Calculated properties

NbZrSnO<sub>6</sub> in P3m1 / MS2 / electronic DOS in a window of about ±0.2 eV centered on the Fermi energy 0.288 states/eV per atom
HfTi3Si4 in Pmmn / SCAN / electronic DOS in a window of about ±0.4 eV centered on the Fermi energy 0.494 states/eV per atom
Sr<sub>2</sub>SnTiO<sub>6</sub> in Pmm2 / PBEsol / formation energy from the elements -2.76 eV per atom
PbZnSe<sub>2</sub> in P3m1 / LDA (remark: doubtful: the gap is so narrow that the bands may be inverted) / effective mass of electrons 0.34 m_e
ordered Hg<sub>0.2</sub>Zn<sub>0.8</sub>Se<sub>0.8</sub>Te<sub>0.2</sub> in Imm2, +1.2% biaxial strain parallel to (001) / HSE06 / calculated band-gap energy 1.32 eV
Ta<sub>5</sub>V<sub>2</sub>C<sub>6</sub>Si in R3m, +1% biaxial strain parallel to (0001) / PET-OMat-S (machine-learned potential) / volume 11.6 Å³ per atom
Pb<sub>2</sub>ZrNbO<sub>6</sub> in P4/mmm / PBE / formation energy from the elements -2.20 eV per atom
CuPt-ordered In<sub>0.5</sub>Ga<sub>0.5</sub>Sb, -0.75% biaxial strain parallel to (0001) / PET-OMat-S (machine-learned potential) / E(ε) − E(0) 1.047 meV/atom / ⟨σ<sub>∥</sub>⟩ (tension positive) -0.670 GPa
Li<sub>2</sub>AuP in P6<sub>3</sub>/mmc / r²SCAN / electronic DOS in a window of about ±0.2 eV centered on the Fermi energy 0.070 states/eV per atom
Al<sub>3</sub>NPAs in P3m1 / PBEsol (remark: doubtful: it includes the strain energy of another functional's geometry) / formation energy from the elements -0.48 eV per atom
NiPt in Pm-3m / PBEsol (remark: doubtful: the cell is unstable against strain in DFT) / C<sub>11</sub> 205.2 GPa / C<sub>12</sub> 280.3 GPa / C<sub>44</sub> 156.6 GPa
vanadium hemicarbide in Fd-3m / r²SCAN / electronic DOS in a window of about ±0.4 eV centered on the Fermi energy 0.910 states/eV per atom
CdHgSe2 in P-4m2 / PBEsol / minimum optical phonon frequency ω<sub>min</sub> at the Γ point (imaginary modes negative) 27.83 cm-1
La<sub>3</sub>ScBr<sub>3</sub> in Pm-3m / PET-OMat-S (machine-learned potential) / formation energy from the elements -1.02 eV per atom
SnPbO<sub>3</sub> in Amm2 / LDA / volume 13.3 Å³ per atom; vs measured: SnPbO3 (Fd-3m): volume 15.39 Å³/atom (diffraction)
Si<sub>2</sub>CGe in I-42d, +1% biaxial strain parallel to (001) / r²SCAN / calculated direct gap E<sub>g</sub>,dir 0.590 eV
HfZn<sub>3</sub> in P6<sub>3</sub>/mmc / PBE / electronic DOS in a window of about ±0.2 eV centered on the Fermi energy 0.410 states/eV per atom
BiSbSeTe<sub>2</sub> in R3m, +1.2% [0001] uniaxial strain / LDA (remark: doubtful: the gap is so narrow that the bands may be crossed or inverted) / calculated band-gap energy 0.12 eV
4H hexagonal metallic silver, under uniaxial strain of +1.5% in the [1-100] direction, other dimensions fixed / MACE-MPA-0 (machine-learned potential) / minimum optical phonon frequency ω<sub>min</sub> at the Γ point (imaginary modes negative) 44.42 cm-1
SrCaCo<sub>2</sub>O<sub>5</sub> in Pmmm, -2.4% biaxial strain parallel to (001) / LDA+U / magnetization M 0.60 μB per atom
CaCoO<sub>2</sub> in P4/mmm / PBE / magnetization M 0.50 μB per atom
FeCl3 in Pm-3m, at 6 GPa / PBEsol / volume 23.4 Å³ per atom; vs measured: FeCl3 (R-3) at ambient pressure: volume 23.04 Å³/atom (diffraction)
NbRuCo<sub>3</sub>Cu<sub>3</sub> in P-4m2 / SevenNet-l3i5 (machine-learned potential) / minimum optical phonon frequency ω<sub>min</sub> at the Γ point (imaginary modes negative) 61.08 cm-1
La<sub>2</sub>Ni<sub>2</sub>I in P-6m2, -0.75% biaxial strain parallel to (11-20) / MACE-MPA-0 (machine-learned potential) / volume 26.5 Å³ per atom
ordered WS<sub>1.25</sub>Se<sub>0.75</sub> in P3m1, -0.5% biaxial strain parallel to (0001) / GFN1-xTB (tight binding) / effective mass of electrons 0.60 m_e
rutile tin(IV) oxide in P4<sub>2</sub>/mnm, under uniaxial strain of +3% in the [001] direction, other dimensions fixed / PBEsol / effective mass of electrons 0.15 m_e; vs measured: unstrained SnO2 (P42/mnm): electron mass 0.3 m_e (density-of-states)
AgInSn in Cm, +1% biaxial strain parallel to (010) / revPBE (remark: doubtful) / average Fermi velocity 9.986 10⁵ m/s
SnZn<sub>3</sub>O<sub>4</sub> in P3m1 / MACE-MPA-0 (machine-learned potential) (remark: without LO-TO splitting) / highest phonon wavenumber at q = 0 (without LO–TO splitting) 543 cm-1
Sr<sub>2</sub>SbCl in P4/mmm / SevenNet-l3i5 (machine-learned potential) / C<sub>44</sub> 4.09 GPa
ordered W<sub>0.5</sub>Mo<sub>0.5</sub>Al<sub>5</sub> in P312 / RPBE / electronic DOS in a window of about ±0.4 eV centered on the Fermi energy 0.189 states/eV per atom
Mg<sub>4</sub>TiSiO<sub>8</sub> in F-43m / MACE-MPA-0 (machine-learned potential) / formation energy from the elements -2.95 eV per atom
Cd8SSe3Te4 in C2/m / PBEsol (remark: doubtful) / electronic DOS in a window of about ±0.4 eV centered on the Fermi energy 0.262 states/eV per atom